Relaxed structures from a DFT study of As on Se's site in CdSe (P63mc)

They can include metastable forms and reference structures, such as a clean host or a free molecule. Learned potentials proposed many of the starting structures, and made any amorphous part.

A periodic cell (AsCd24Se23, charge +4, atomic moments summing to 0.5 μB), relaxed in r2SCAN+rVV10:
48
Lattice="8.6326 0 -7.0431 -4.3163 7.476 -7.0431 4.3163 7.476 7.0431" pbc="T T T"
Cd 1.663 8.377 -10.484
Cd 4.275 4.92 -10.399
Se 2.285 8.557 -7.988
Se 4.275 5.01 -7.813
Se 6.491 8.761 -7.835
Cd 4.305 9.949 -7.05
Cd 2.064 6.115 -6.972
Cd 6.415 6.248 -7.012
Cd 6.434 13.592 -7.011
Cd 8.614 10.036 -6.948
Se -0.061 10.076 -4.582
Se 4.335 2.607 -4.395
Se 2.071 6.206 -4.359
Se 6.366 6.362 -4.392
Se 4.16 10.005 -4.428
Se 6.473 13.562 -4.399
Se -2.251 6.143 -4.346
Se 8.484 9.978 -4.344
Cd 10.538 8.589 -3.586
Cd 4.281 5.092 -3.478
Cd -0.056 5.061 -3.415
Cd 2.312 8.569 -3.36
Cd 6.301 8.83 -3.417
Cd 4.304 12.42 -3.438
Cd 8.513 5.53 -3.302
Cd -1.912 8.424 -3.279
Cd -0.163 2.391 -1.159
Se 4.319 5.12 -0.861
Se 10.612 8.556 -0.922
Se -0.079 4.949 -0.77
Se 8.548 4.952 -0.812
Se 2.074 8.721 -0.788
Se 6.388 8.785 -0.763
Se 4.234 12.43 -0.816
Se -0.008 12.484 -0.835
Se 2.207 1.402 -0.406
Cd 4.697 2.651 -0.349
Cd 2.088 6.207 -0.032
Cd 8.613 9.998 -0.035
Cd 6.477 6.302 0.091
Cd 4.208 9.968 0.115
Cd 2.127 13.644 0.087
As 1.994 2.743 1.597
Se 2.121 6.111 2.605
Se 6.482 6.236 2.741
Se 4.142 9.973 2.853
Cd 6.434 8.8 2.95
Cd 4.307 5.091 3.625
